DFT results

matlockite-type BaFCl [P4/nmm], at 4.5 GPa
functional: DFT-PBEsol
theoretical bandgap: 5.0 eV

hexagonal La2O3
functional: DFT-PBE
theoretical bandgap: 3.9 eV
lab value: band gap = 5.9 eV

Al4NPAs2 [R3m], at 6 GPa
functional: DFT-r2SCAN
theoretical bandgap: 0.2 eV

NbO2, nanosheet, +1% in-plane biaxial strain
functional: DFT-PBE
theoretical bandgap: 0.0 eV

sibirskite (CaHBO3), (001) biaxial strain, ε = +2%
functional: RPBE+D3
theoretical bandgap: 5.2 eV

ordered HfS0.5SeTe0.5 [No. 156], under +1.12% shear between [11-20] and [0001]
functional: PBE+D3(BJ)
theoretical bandgap: 0.0 eV

SnGeO3 [No. 15]
functional: HSE06@PBE
theoretical bandgap: 2.3 eV

InSc5N6 [No. 12]
functional: DFT-HSE06
theoretical bandgap: 1.4 eV

LiCaHSnO4 [No. 4]
functional: revPBE
theoretical bandgap: 2.9 eV

1T-SnSe2
functional: HSEsol
theoretical bandgap: 0.9 eV
lab value: band gap = 1.0 eV (CdI2 type (C6), indirect)

V3YO6 [No. 146]
functional: r2SCAN+D3(BJ)
theoretical bandgap: 0.0 eV

CdZn2Se3 [No. 36]
functional: DFT-PBE
theoretical bandgap: 0.9 eV

Pb2Hg3K2S8 [No. 5]
functional: PBE0@PBE
theoretical bandgap: 2.3 eV

orthorhombic TiLa2O5, -1% [100] uniaxial strain
functional: DFT-PBE
theoretical bandgap: 3.3 eV

ordered Sc0.5In0.5N [No. 166]
functional: DFT (LDA)
theoretical bandgap: 0.9 eV

2H-SnS2, (0001) biaxial strain, ε = +3%
functional: HSE06@PBE
theoretical bandgap: 1.7 eV
lab value: unstrained SnS2 (CdI2 type, berndtite, P-3m1): band gap = 2.2 eV

Ni2CoSi6 [No. 71], (001) biaxial strain, ε = +2.25%
functional: DFT (LDA)
theoretical bandgap: 0.0 eV

Zr2BiNaO6 [No. 99]
functional: DFT-r2SCAN
theoretical bandgap: 3.3 eV

MnP-type NiSi [No. 62], (001) biaxial strain, ε = -1.5%
functional: DFT-r2SCAN
theoretical bandgap: 0.0 eV
lab value: unstrained NiSi (Pnma): band gap = 0 eV (a metal, no gap)

ordered Na0.5Li0.5BO2 [No. 82]
functional: AM05
theoretical bandgap: 6.7 eV

Ni5Pd2 [No. 12], FM state
functional: DFT-PBEsol
theoretical bandgap: 0.0 eV

In3P2As [No. 156], (0001) biaxial strain, ε∥ = +2%, ε⊥ = 0
functional: WC
remark: doubtful: so small a gap may close between the k-points
theoretical bandgap: 0.1 eV

Be2Li2CTe [No. 99], at 5 GPa
functional: r2SCAN+D3(BJ)
theoretical bandgap: 0.0 eV

ordered MgBr1.5I0.5 [No. 156], at 1 GPa
functional: HSE06@PBE
theoretical bandgap: 4.0 eV